AlGa3AsP3 [R3m]
functional: DFT-PBEsol
lattice parameter along the a axis: 7.778 Å
unit-cell parameter c: 9.522 Å

monoclinic HfN6Nb4Ta [Pm, monoclinic], neutral Va_N center (next to 5 Nb and 1 Ta), 24 atoms per supercell
functional: DFT-r2SCAN
mean radial displacement of the defect's first coordination shell (positive outward): 0.005 Å
maximum displacement of a host atom from its unrelaxed position: 0.046 Å

rhombohedral InN4Sc2Y [R3m, rhombohedral], neutral Sc_Y center, 32 atoms per supercell
functional: DFT-PBE
mean radial displacement of the defect's first coordination shell (positive outward): -0.068 Å
maximum displacement of a host atom from its unrelaxed position: 0.068 Å

Sc2InN3 [Immm]
functional: DFT-r2SCAN
cell volume per atom: 12 Å3/atom

YIrCoSi2 [I-4m2], (100) surface, 4.0 Å film
functional: DFT-PBE
surface energy per unit area: 2.0 J/m²

spherocobaltite (CCoO3), neutral Va_O center, 40 atoms per supercell
functional: DFT-r2SCAN
net μ_spin per cell: 0.000 μ_B
maximum atom-resolved spin moment: 2.592 μ_B

trigonal GeSi2 [P3m1, trigonal], Al_Si center (next to 4 Si), 1 of 16 replaced
functional: DFT-HSE06
calculated widest gap in the density of states around E_F: 0.904 eV
calculated HOMO-LUMO energy gap ΔE_HL: 0.000 eV

ilmenite FeO3Ti [R-3, rhombohedral], Ru_Fe center, 1 of 8 replaced
functional: vdW-DF-cx
DOS within ~0.4 eV of E_F: 0.347 states/eV per atom
degree of spin polarisation around E_F: -95.93 %
net μ_spin per cell: 28 μ_B
maximum atom-resolved spin moment: 3.553 μ_B

tetragonal BaGaLaO4 [I4mm, tetragonal], neutral Va_Ga center, vs. pure elements, 35 atoms/cell
functional: DFT-PBE
defect formation energy: 7.2 eV

hexagonal Co3Ge2 [P-6m2, hexagonal], (11-20) face, 3.9 Å thin film
functional: DFT-PBE
vacuum work function: 4.6 eV

SnSi4Ge5 [I-4m2], B substituting for Si (site 1 of 2), 1 in 12
functional: DFT-r2SCAN
lattice parameter along the a axis: 3.942 Å
unit-cell parameter c: 28.37 Å
average of the 4 shortest interatomic distances from the doping site: 2.143 Å
ΔV/V (per-atom volumes): -2.699 %

orthorhombic Na2Se5Si2 [Cmcm, orthorhombic]
functional: DFT-HSE06
calculated widest gap in the density of states around E_F: 3.580 eV
calculated HOMO-LUMO energy gap ΔE_HL: 3.580 eV

MgAl2S4 [Fd-3m]
functional: PET-OMAD-S (machine-learned potential)
cell volume per atom: 19 Å3/atom
experiment: MgAl2S4 (Pnma): volume 19.10 Å³/atom (diffraction)

orthorhombic Ge2PdPt [Pmc2_1, orthorhombic], (010) face, 18.5 Å thin film
functional: AM05
remark: doubtful: it includes the strain energy of another functional's geometry
surface energy per unit area: 1.9 J/m²

GaBN2 [R3m]
functional: DFT-PBEsol
orientationally averaged electronic relative permittivity ε_r,∞: 5.444
isotropically averaged refractive index n(λ → ∞): 2.333
birefringence Δn (n_e − n_o): 0.052

In4Se3S [Pm-3m]
functional: SCAN
DOS within ~0.4 eV of E_F: 0.436 states/eV per atom

cubic CoFe2O4 [Fd-3m, cubic]
functional: DFT-PBE
remark: doubtful
formation energy per atom: -1.1 eV per atom
experiment: formation enthalpy -1089 kJ/mol, or -1.612 eV/atom (298 K, Kubaschewski's thermochemical tables)

monoclinic Ni6Pt [C2/m, monoclinic], (100) face, 14.9 Å thin film
functional: DFT (LDA)
avg. NN distance r_NN: 2.405 Å
film thickness t from the outermost nuclear positions: 14.09 Å
shortest interatomic contact: 2.366 Å

monoclinic Si2Zr [C2/c, monoclinic], Mo_Zr center, 1 of 10 replaced
functional: DFT-PBE
lattice parameter along the a axis: 3.683 Å
b: 14.70 Å
unit-cell parameter c: 3.662 Å
average of the 10 shortest interatomic distances from the doping site: 2.751 Å
ΔV/V (per-atom volumes): -1.609 %

monoclinic Hf2S2Se4Zr [Cm, monoclinic]
functional: TPSS
remark: doubtful
effective mass of electrons: 0.52 m_e

triclinic Hf3N7Zr4 [P-1, triclinic], F_N center (next to 6 Zr), 1 of 14 replaced
functional: r2SCAN+D3(BJ)-ATM
DOS within ~0.4 eV of E_F: 0.310 states/eV per atom

rock salt ClLi, (110) face, 14.3 Å thin film
functional: LAK
calculated E_g: 5.8 eV
experiment: bulk ClLi (Fm-3m): band gap 9.4 eV

hexagonal AlGaIn2O6 [P-6m2, hexagonal], Pb_In center, 1 of 6 replaced
functional: DFT-PBEsol
remark: doubtful: the moment doesn't fit the electron count, so bands are partly filled on this k-mesh
calculated widest gap in the density of states around E_F: 0.887 eV
calculated HOMO-LUMO energy gap ΔE_HL: 0.000 eV

ZrTiN2 [P-6m2], (11-20) surface, 6.1 Å film
functional: vdW-DF-cx
vacuum work function: 3.0 eV

MnTiO3 [R3c], Mg substituting for Mn, 1 in 8
functional: DFT-PBEsol
net μ_spin per cell: 5 μ_B
maximum atom-resolved spin moment: 4.193 μ_B

Zn6S4SeTe [P3m1], neutral Te-on-Zn antisite (site 4 of 6), 36-atom cell
functional: DFT-PBEsol
calculated widest gap in the density of states around E_F: 0.425 eV
calculated HOMO-LUMO energy gap ΔE_HL: 0.425 eV

cotunnite (Cl2Pb) [Pnma, orthorhombic], neutral Va_Cl center (3-fold site), 24 atoms per supercell
functional: DFT-PBEsol
mean radial displacement of the defect's first coordination shell (positive outward): -0.103 Å
maximum displacement of a host atom from its unrelaxed position: 0.714 Å

hexagonal Ge2Hf3Rh3Si [P-6, hexagonal]
functional: DFT-PBEsol
DOS within ~0.4 eV of E_F: 0.552 states/eV per atom

WMoN2 [P3m1], (11-20) surface, 4.4 Å film
functional: DFT-PBE
remark: doubtful: it includes the strain energy of another functional's geometry
surface energy per unit area: 1.4 J/m²

rhombohedral Mo6W [R-3, rhombohedral]
functional: EAM (force field)
elastic tensor component C44: 136.8 GPa
Voigt-Reuss-Hill Poisson ratio ν_VRH: 0.298
polycrystalline longitudinal elastic wave velocity v_l: 6.258 km/s
polycrystalline shear wave velocity: 3.358 km/s
Debye temperature from elastic constants: 445.9 K

WC-type CTa [P-6m2, hexagonal], (11-20) face, 10.6 Å thin film
functional: DFT-PBEsol
DOS within ~0.2 eV of E_F: 0.608 states/eV per atom

orthorhombic N2TaW [Pmm2, orthorhombic], neutral H_i center, 24 atoms per supercell
functional: r2SCAN+D3(BJ)+SOC
DOS within ~0.4 eV of E_F: 0.377 states/eV per atom